Simulation summary

[the study of adsorption in HSE06+D4 (starting from r2SCAN's structures)] TbIrGa3(110) [Pm-3m, No. 221] (remark: on one of two sides that nearly tie): adsorption energy of hydrogen from HSE06 with the D4 dispersion correction = -0.62 eV, E_ads(H) − E_ads(S) (HSE06+D4) = 1.86 eV
[an optimally tuned hybrid with spin-orbit coupling] Sr2LaBiO6 [P2_1/c, No. 14]: calculated band-gap energy = 4.04 eV
[DFT-r2SCAN] Zr15TiSi16 [Cm]: shear modulus G = 98 GPa, E-modulus = 242 GPa
[DFT-r2SCAN] Y2Ni4Ga3(101) [Cmce, No. 64], treated as non-magnetic: specific surface energy = 1.38 J/m^2
[DFT-r2SCAN] Sn8IrW7O32 [P1, No. 1]: volume per atom = 13.5 Å³/atom
[DFT-r2SCAN] LaNi2Si2 [I4/mmm], (112) surface (remark: on (112), with the saddle 0.35 eV below the gas): activation barrier Ea for dissociative adsorption of H2O(g) calculated with the r2SCAN functional = 0.00 eV
[DFT-r2SCAN] Ti13O22 [P-1], (01-3) surface, slab: large: energy of hydrogen adsorption with the regularized-restored SCAN (r²SCAN) functional = -0.537 eV
[DFT-HSE06] Mg4HgS5 [R3m, No. 160]: calculated Eg (direct) = 2.29 eV, calculated band gap in the presence of spin-orbit coupling = 2.28 eV
[TASK] Ba2ZnO3 [C2/c]: calculated energy difference ΔEg between the smallest direct and fundamental band gaps in TASK = 0.01 eV
[the study of adsorption in HSE06+D4 (starting from r2SCAN+rVV10's structures)] Ag2GeS3 [Cmc21], (010) surface, slab: large: adsorption energy of hydrogen from HSE06 with the D4 dispersion correction = 0.32 eV
[DFT-r2SCAN] HfVSi(001) [P4/nmm, No. 129]: energy of oxygen adsorption with the regularized-restored SCAN (r²SCAN) functional = -2.414 eV
[r2SCAN+U] ScCrTeO6 [P-31c, No. 163]: maximum atomic magnetic moment μ_max = 2.42 Bohr magnetons, saturation magnetisation μ_0M_s = 0.00 T, energy of the lowest non-ferromagnetic order relative to the ferromagnetic state = -7 meV per magnetic atom
[DFT-r2SCAN] Y2O2(O2) [C2/m]: ε∞ = 3.88, lowest Γ-point optical vibrational wavenumber = 139 1/cm, highest zone-centre phonon wavenumber with the longitudinal-optical (LO) correction = 885 1/cm
[the study of doping limits (r2SCAN+rVV10, against HSE06's band edges)] BiP5 [P-1]: p-type pinning level E_pin − E_VBM = -1.17 eV
[r2SCAN+rVV10] RbLaSe2 [R-3m, No. 166]: E_form = -2.09 eV/atom
[DFT-r2SCAN] Pd2Be [I4/mmm, No. 139]: B0 = 182 GPa
[r2SCANh] Ag7Cd16InGa8S32 [Cm, No. 8]: volume per atom = 23.6 Å³/atom
[DFT-r2SCAN] CrRh6Ga5 [Cmmm, No. 65]: spin polarization of the current (negative for minority spin) = -41 %, smallest principal value of the plasma frequency tensor = 2.67 eV, highest Drude plasma frequency along any direction = 3.45 eV, ρ × λ = 25.4 10⁻¹⁶ Ω m², ρ0λ along the optimal transport axis = 22.2 10⁻¹⁶ Ω m², ρ × λ (worst-case axis) = 29.9 10⁻¹⁶ Ω m²
[DFT-HSE06] Sr3GeO [Pnma]: calculated band-gap energy = 0.76 eV
[DFT-PBEsol] La2MgCo2 [Cmmm, No. 65]: maximum atomic magnetic moment μ_max = 0.90 Bohr magnetons, saturation magnetisation μ_0M_s = 0.00 T, Fermi-level spin polarization magnitude = 0.00 %, energy of the lowest non-ferromagnetic order relative to the ferromagnetic state = -6 meV per magnetic atom
[DFT-r2SCAN] Hf2Zr3N4 [C2/m], (40-1) surface: specific surface energy = 1.67 J/m^2
[r2SCAN+rVV10] TlAlSiO4(010) [P2_1/c, No. 14]: E_vac − E_VBM = 6.71 eV
[DFT-r2SCAN] ZrHg [P4/mmm]: E_form = -0.25 eV/atom
[DFT-r2SCAN] Cr3N2(01-15) [R-3c, No. 167]: workfunction = 3.89 eV
[DFT-r2SCAN] Hg2SnSiP4 [I-4], interstitial Mg: change in total magnetization of the cell upon insertion of one Mg atom = 0.00 Bohr magnetons
[DFT-r2SCAN] Y3AgN [Cmcm, No. 63], neutral V_N, N-rich regime: formation energy = 3.82 eV
[DFT-r2SCAN] Hf3P(201) [P4_2/n, No. 86]: specific surface energy = 2.12 J/m^2
[the study of a defect (r2SCAN, against HSE06's band edges)] Lu2Mo4O15 [P2_1/c, No. 14], P_i: defect formation enthalpy at mid-gap EF under the growth conditions most favourable to the defect = 3.88 eV, ΔEf of the interstitial (EF at mid-gap, μ of the pure element) = -1.24 eV
[DFT-r2SCAN] Ti2Sn [P6_3/mmc, No. 194]: volume per atom = 18.2 Å³/atom; vs measured: volume 17.81 Å³/atom (diffraction)
[r2SCAN+U] Ca16Cr15TaO48 [P-1]: B0 = 192 GPa
[DFT-r2SCAN] MnCuAl2 [P4/mmm]: mass density = 5.39 g/cm3, energy relative to competing phases = -2 meV atom⁻¹, cohesion energy = 3.86 eV/atom, electronic density of states at the Fermi level N(EF) = 0.30 per eV per atom
[DFT-r2SCAN] Zr6Ga2C [P2_1/c, No. 14]: mean formation energy of a set of vacancies = 2.43 eV